We ran r2SCAN+SOC on holes in wurtzite BAs (P6_3mc) and found that its Seebeck coefficient α for a doping density of 1e+18/cm³ at room temperature is 356 uV/K, its Seebeck coefficient α for a doping density of 1e+19/cm³ at room temperature is 178 uV/K and its Seebeck coefficient α for a doping density of 1e+20/cm³ at room temperature is 76 uV/K.

We ran r2SCAN and r2SCAN+rVV10 on InTeO3Cl (P2_1/c) and found that its low-frequency dielectric constant is 13.

We ran r2SCAN+rVV10 and r2SCAN on the magnesium indium gallium telluride MgInGaTe4 (I-4) and found that its ⟨ħω_LO⟩ is 24 meV.

When holes in barium strontium sulfide BaSrS2 (R-3m) is calculated with r2SCAN+SOC, the peak relaxation-time-normalized power factor at room temperature is 16 ×10¹⁰ W/(m K² s), the peak relaxation-time-normalized power factor at 600 K is 55 ×10¹⁰ W/(m K² s) and the peak relaxation-time-normalized power factor at 900 K is 84 ×10¹⁰ W/(m K² s).

We ran r²SCAN on Mn2GeS4 (Pnma) (for T = 300 K) and found that its lattice heat conductivity is 2.4 W/m-K, its κ_lat without phonon-isotope scattering is 2.4 W/m-K, its phonon thermal conductivity for a grain size of 100 nm is 1.7 W/m-K, its phononic thermal diffusivity is 1.3 mm²/s, its isochoric volumetric heat capacity is 1.86 MJ/(m³ K) and its heat-capacity-weighted anharmonic linewidth-to-frequency ratio in percent is 3.1.

Experiment gives NiGa2O4 (alloy, Fd-3m) a thermal conductivity of 9 W/(m K) (film, 50 nm, 295 K, time-domain thermoreflectance). We ran r2SCAN+U on the nickel gallium oxide NiGa2O4 (P4_122) (for T = 300 K) and found that its lattice heat conductivity is 37 W/m-K, its κ_lat without phonon-isotope scattering is 37 W/m-K, its phonon thermal conductivity for a grain size of 100 nm is 12 W/m-K, its phononic thermal diffusivity is 12 mm²/s, its isochoric volumetric heat capacity is 3.07 MJ/(m³ K) and its heat-capacity-weighted anharmonic linewidth-to-frequency ratio in percent is 1.0.

When FeW3P6O24 (P1) is calculated with r2SCAN+U and HSE06, the maximum thickness-shear electromechanical coupling coefficient k² is 1.1 %, the maximum effective transverse piezoelectric coefficient e31,f is 0.35 C/m2 and the max. energy harvesting FoM is 1.3 GPa.

We ran r²SCAN on the silver copper fluoride Ag3Cu2F7 (I4/mmm) and found that its calculated bandgap energy is 0.0 eV.

We ran r2SCAN+rVV10 and r2SCAN on the barium calcium zinc phosphide BaCaZnP2 (Cmc2_1) (remark: signs depend on the cell's orientation) and found that its piezoelectric coefficient d15 is 4.6 pC/N, its piezoelectric coefficient d24 is 13.5 pC/N, its piezoelectric coefficient d31 is 2.6 pC/N, its piezoelectric coefficient d32 is 13.9 pC/N and its piezoelectric coefficient d33 is -24.0 pC/N.

When the aluminum vanadium oxide AlVO4 (C2/m) is calculated with r²SCAN, the rms vibrational amplitude of Al in the a direction at 298 K is 0.061 Å, the u_rms(Al) along b at 298 K is 0.055 Å, the Al c-axis RMS displacement at 298 K is 0.063 Å, the rms vibrational amplitude of V in the a direction at 298 K is 0.052 Å, the u_rms(V) along b at 298 K is 0.057 Å and the V c-axis RMS displacement at 298 K is 0.057 Å.

We ran r²SCAN on Sr2O(SO4) (C2/m) (remark: has imaginary modes; without LO-TO splitting) and found that its highest Γ-point phonon frequency is 1155 cm-1.

When the zinc sulfide ZnS (P3m1) (for T = 600 K) is calculated with r²SCAN, the 50% quantile of the κL-weighted phonon frequency distribution for a 100 nm grain size is 69 cm-1 and the 90% quantile of the κL-weighted phonon frequency distribution for a 100 nm grain size is 135 cm-1.